First-principles data

According to r²SCAN, Ga2AlB3N2P4 [Cm] has a volume of 13.2 Å³ per atom.

At the GGA-PBEsol level, Pb4HgS2Se3 [R3m] shows a volume of 34.1 Å³ per atom.

According to GGA-PBEsol, LiZn2GaSe4 [I-42m] has a volume of 22.5 Å³ per atom.

In experiments on CsB2NbO6 (Pmn21), the volume is 14.58 Å³/atom (diffraction). At the GGA-PBEsol level, CsB2NbO6 [R-3m, No. 166] shows a volume of 14.1 Å³ per atom.

According to MACE-MPA-0 (machine-learned potential), NaLi2Se3S6 [Imm2, No. 44] (remark: doubtful: it relaxed to a cell whose proportions differ from the given one's by over 8%) has a volume of 25.4 Å³ per atom.

At the PET-OMat-S (machine-learned potential) level, Sc2GaN3 [Cmcm, No. 63] shows a volume of 11.1 Å³ per atom.

At the DFT-LDA level, PbSnSe2 [Cm, No. 8] shows a volume of 27.8 Å³ per atom.

At the PET-OMAD-S+D3(BJ) (machine-learned potential) level, ZrSSe [P21/m, No. 11] shows a volume of 21.6 Å³ per atom.

According to HSE, CdSiPBi [I212121, No. 24] (+2.4% uniaxial deformation along [010]) has a volume of 26.8 Å³ per atom.

According to HSE, Sn2Ge3 [Imm2, No. 44] has a volume of 27.6 Å³ per atom.

According to vdW-DF3-opt1, V4C3 [C2/m, No. 12] has a volume of 9.8 Å³ per atom.

According to GGA-PBEsol, In3AlP3As [Amm2, No. 38] ((010) plane strained biaxially by -2.4%) has a volume of 24.0 Å³ per atom.

According to PET-OMat-S (machine-learned potential), BaPt4O8 [R-3m] has a volume of 17.3 Å³ per atom.

According to r²SCAN+SOC, Ag2Te2S [C2/m, No. 12] has a volume of 27.4 Å³ per atom.

At the SevenNet-0 (machine-learned potential) level, Mg4Cd2Te5Se [P1, No. 1] shows a volume of 33.7 Å³ per atom.

According to r²SCAN, Li2SnN2 [P-3m1, No. 164] has a volume of 10.0 Å³ per atom.